First-principles data

When Zn3BeTe4 [P-43m] is calculated with r²SCAN and r²SCAN+rVV10, the ion-clamped dielectric constant is 7.58, the ionic dielectric constant ε_ion is 2.26, the n is 2.75, the double refraction is 0.000, the R (below E_g) is 0.218 and the α_e is 34.9 Å³ per formula unit.
We ran HSE06 on Bi6SeO12 [R-3] and found that its ion-clamped dielectric constant is 5.45, its n is 2.33, its double refraction is 0.177, its R (below E_g) is 0.160 and its α_e is 41.0 Å³ per formula unit.
We ran HSE06 on KSi2BO6 [P212121] and found that its ion-clamped dielectric constant is 2.41, its n is 1.55, its double refraction is 0.001, its R (below E_g) is 0.047 and its α_e is 9.33 Å³ per formula unit. In experiments on KSi2BO6 (P212121), the refractive index is 1.563 (at 589 nm, middle principal value, immersion).
When C4H4Li2O6 [C2221] is calculated with HSE06, the ion-clamped dielectric constant is 2.31, the n is 1.52, the double refraction is 0.091, the R (below E_g) is 0.042 and the α_e is 10.8 Å³ per formula unit.
When cristobalite-type BPO4 [I-4] is calculated with r²SCAN, the ion-clamped dielectric constant is 2.53, the ionic dielectric constant ε_ion is 2.24, the n is 1.59, the double refraction is 0.006, the R (below E_g) is 0.052 and the α_e is 5.08 Å³ per formula unit. Measurements on it find an electronic permittivity of 2.7 (tetragonal I-4, single crystal, in the basal plane, 300 K, FTIR reflectivity), a refractive index of 1.597 (high-cristobalite type, at 589 nm, mean index) and a size of the birefringence of 0.0052 (at 1014 nm).
When cubic perovskite SrTiO3 is calculated with r²SCAN (remark: has imaginary modes), the ion-clamped dielectric constant is 5.64, the n is 2.37, the double refraction is 0.000, the R (below E_g) is 0.166, the α_e is 8.64 Å³ per formula unit and the max. polar LO freq. is 772 1/cm. When SrTiO3 (Pm-3m) is measured, the electronic permittivity is 6.1 (from refractive index squared) and the refractive index is 2.38 (cubic perovskite, at 633 nm, 298 K). When SrTiO3 (phase not stated) is measured, the size of the birefringence is 0.0024 (single crystal, fully 18O-substituted, approximate low-temperature maximum, under 1.40 kV/cm along [110], rotating analyzer).
We ran r²SCAN and r²SCAN+rVV10 on Rb2SeCl6 [Fm-3m] and found that its ion-clamped dielectric constant is 3.51, its ionic dielectric constant ε_ion is 3.62, its n is 1.87, its double refraction is 0.000, its R (below E_g) is 0.092 and its α_e is 26.5 Å³ per formula unit.
When CsSmS2 [R-3m] is calculated with r²SCAN and r²SCAN+rVV10, the ion-clamped dielectric constant is 4.68, the ionic dielectric constant ε_ion is 7.48, the n is 2.16, the double refraction is 0.165, the R (below E_g) is 0.135 and the α_e is 15.7 Å³ per formula unit.